Calculated properties

ordered Hf₀.₅Ti₀.₅O₂ (I4₁md)
functional: DFT-LDA
mean atomic volume: 11.1 A^3/atom

CoMn₂Ni₂ (Cm)
functional: MEAM (force field)
mean atomic volume: 11.5 A^3/atom

AsHf₂Ni (P2₁/m)
functional: MACE-MPA-0 (machine-learned potential)
mean atomic volume: 17.1 A^3/atom

Ru₃Ta (Pm-3m)
functional: PET-MAD-S 1.6 (machine-learned potential)
mean atomic volume: 14.6 A^3/atom

GaMg₄Sn₃Sr₄ (Pm)
functional: r2SCAN meta-GGA
mean atomic volume: 29.0 A^3/atom

AlGa₂P₃ (C222)
functional: DFT (PBEsol)
mean atomic volume: 20.2 A^3/atom

dialuminum trisulfide (Cmc2₁)
functional: r2SCAN+rVV10
mean atomic volume: 19.5 A^3/atom

Br₂I₄Rb₂Tc (C2/m)
functional: r2SCAN meta-GGA
mean atomic volume: 37.3 A^3/atom

macedonite (lead(II) titanate)
functional: HSE06 hybrid DFT
remark: doubtful: it relaxed to a cell whose proportions differ from the given one's by over 8%
mean atomic volume: 13.5 A^3/atom
measured: volume = 12.62 Å³/atom (298 K, diffraction)

tantalum monoboride (Cmcm)
functional: DFT (PBEsol)
mean atomic volume: 11.1 A^3/atom
measured: volume = 11.21 Å³/atom (diffraction)

RbLi2Br3 (Immm)
functional: r2SCAN meta-GGA
mean atomic volume: 27.6 A^3/atom

AgAlZr (P6₃/mmc)
functional: EAM (force field)
remark: doubtful: it relaxed to a cell whose proportions differ from the given one's by over 8%
mean atomic volume: 19.5 A^3/atom

InNi₂U₂ (P4/mbm)
functional: r2SCAN meta-GGA
remark: doubtful
mean atomic volume: 19.7 A^3/atom

Ga5SbAs2Se3 (Pmm2)
functional: DFT-LDA
mean atomic volume: 24.2 A^3/atom

LaNdNi4Ge2Sb2 (Imma)
functional: DFT (PBEsol)
mean atomic volume: 17.8 A^3/atom

Bi₂CaO₂Sr₄ (P4/mmm)
functional: SCAN
mean atomic volume: 28.0 A^3/atom